DFT results

## Ca3Cd2Al (P4/mmm, tetragonal)
PBEsol results
bulk modulus K: 38 GPa

## PtNO2F6 (Cmmm, orthorhombic), at 1.5 GPa
LDA results
mean density of states in a window of roughly ±0.2 eV centred on EF: 0.727 states/eV per atom
spin polarization P close to the Fermi level: -53.88 %
largest on-site spin moment: 0.434 Bohr magnetons

## Cu2HgSnSe2Te2 (Fmm2, orthorhombic), +1% uniaxial strain along [010]
v2-sregTM results
mean density of states in a window of roughly ±0.2 eV centred on EF: 0.094 states/eV per atom

## MgCdZn2Se3S (Cm, monoclinic)
HSE06 results
cell volume per atom: 24.4 Å³/atom

## Ru2CuAl3 (Cmmm, orthorhombic)
r2SCAN+SOC results
cell volume per atom: 13.1 Å³/atom

## Cs3NaSe (Pm-3m)
SOGGA results
shear modulus (VRH average): 3.86 GPa
VRH Young's modulus: 9.89 GPa
single-crystal elastic constant C11: 19.46 GPa
single-crystal elastic constant C12: 1.60 GPa
single-crystal elastic constant C44: 2.02 GPa

## kotulskite (PdTe) (P63/mmc, hexagonal)
HISS results
cell volume per atom: 21.2 Å³/atom
expt.: volume 21.17 Å³/atom (diffraction)

## Mg2Cd2ZnSe5 (Imm2, orthorhombic), on the lattice of Mg2Cd2ZnS5
PBEsol results
calculated lowest direct bandgap: 1.708 eV

## Ru4RhAl5 (P4/m, tetragonal)
PET-OMAD-S (machine-learned potential) results
formation energy: -0.74 eV atom⁻¹

## ZnHgS2 (Pmn21), +1.5% biaxial strain in the (001) plane
PBEsol results
calculated energy gap: 0.52 eV

## KNa2As (Fm-3m, cubic)
RPA@r2SCAN results
formation energy: -0.52 eV atom⁻¹

## SrCaZnGa (F-43m, cubic)
HSE06 results
wavenumber of the lowest-lying optical phonon at the Brillouin zone centre (negative if imaginary): 67.21 cm-1

## Zn6SeO5 (P31m)
PET-MAD-S 1.6+D3(BJ) (machine-learned potential) results
lattice thermal conductivity (κxx + κyy + κzz)/3 at room temperature: 9.767 W m-1 K-1
lattice thermal conductivity κ⊥ (normal to c) at room temperature: 9.595 W m-1 K-1
c-axis κ_lat at room temperature: 10.11 W m-1 K-1
average κL at room temperature (isotopically pure): 10.18 W m-1 K-1

## Rb2CdZrO4 (I-4, tetragonal)
MACE-MPA-0 (machine-learned potential) results
formation energy: -2.16 eV atom⁻¹

## MgZn2S2Se (P3m1, trigonal)
PBEsol results
electron effective mass: 0.16 m0

## Ti2VSi3 (Amm2, orthorhombic), at 4 GPa
HSE06 results
mean density of states in a window of roughly ±0.2 eV centred on EF: 0.314 states/eV per atom

## Al4Si4AsP3 (Cm, monoclinic)
PBEsol results
cell volume per atom: 20.8 Å³/atom

## Cd3ZnTeS3 (Pmm2, orthorhombic)
PBEsol results
formation energy: -0.58 eV atom⁻¹

## NaRhS2 (P-3m1, trigonal), -1% uniaxial strain along [11-20]
r2SCAN results
wavenumber of the lowest-lying optical phonon at the Brillouin zone centre (negative if imaginary): 132.0 cm-1
direction-averaged optical dielectric constant: 9.573
directionally averaged long-wavelength refractive index: 3.094

## cubic antiperovskite Mg3NSb, -0.8% biaxial strain in the (001) plane
HSE06 results
calculated energy gap: 1.38 eV
expt.: Mg3NSb (Pm-3m): smallest direct gap 1.3 eV (film, 295 K, optical absorption onset)

## Ti3N2O3 (Cmcm, orthorhombic)
r2SCAN results
unit cell dimension a: 3.814 Å
b-axis lattice constant: 9.748 Å
unit cell dimension c: 9.832 Å
density: 3.990 g/cm^3
average distance from each atom to its closest neighbor: 1.956 Å

## Ga3BN4 (P-43m, cubic)
r2SCAN results
shear modulus (VRH average): 146.8 GPa
VRH Young's modulus: 363.3 GPa
maximum zone-centre phonon frequency ω_max of the modelled cell: 748.4 cm-1
BN–GaN mixing energy (F-43m endmembers as reference): 205.3 meV/atom
Voigt-Reuss-Hill Poisson ratio ν_VRH: 0.237
empirically predicted hardness HV: 22.17 GPa

## chalcopyrite MgSiAs2, +3% biaxial strain in the (001) plane
B3PW91 results
calculated energy gap: 2.04 eV
expt.: unstrained MgSiAs2 (I-42d): band gap 1.83 eV

## InAs (Cmc21)
PET-OMat-S (machine-learned potential) results
cell volume per atom: 29.7 Å³/atom
expt.: InAs (F-43m): volume 27.79 Å³/atom (diffraction)